Crystal	Space group	System	Method	Remark	top zone-centre optical mode [cm⁻¹]	measured
Ta$_3$NaLi$_2$O$_9$	No. 164	-	PBEsol	without LO-TO splitting	992	-
Cu2CdCl4	P-42m	on the lattice of Cu2ZnCl4	PBEsol	without LO-TO splitting	292	-
Ga$_2$Cu$_2$S$_3$Se	No. 8	-	rVV10	without LO-TO splitting	348	-
Sb$_2$Se	No. 129	-	LDA	without LO-TO splitting	156	-
Al$_5$PdTi	No. 123	-	PBEsol	without LO-TO splitting	346	-
TiHfGaAl	Pmmm	-	HSE06	without LO-TO splitting	307	-
AuSr$_2$As	No. 160	-	LDA	without LO-TO splitting	167	-
Pb$_5$Sn$_3$	No. 215	-	r2SCAN	without LO-TO splitting	141	-
NiPd$_2$Ta	No. 123	-3.6% equibiaxial strain in (001), other strain components zero	HSE03	without LO-TO splitting	271	-
AgAuPdY	No. 119	-	PET-MAD-S 1.6 (machine-learned potential)	without LO-TO splitting	171	-
Be$_3$CdS$_3$Se	No. 25	uniaxial strain ε = +3% along [100]	HSE06	without LO-TO splitting	607	-
α-nitrogen (N)	-	P = 3 GPa	r2SCAN+D3(BJ)	without LO-TO splitting	2429	N2 (Pa-3) at ambient pressure: highest zone-centre phonon 2328 cm⁻¹ (Raman)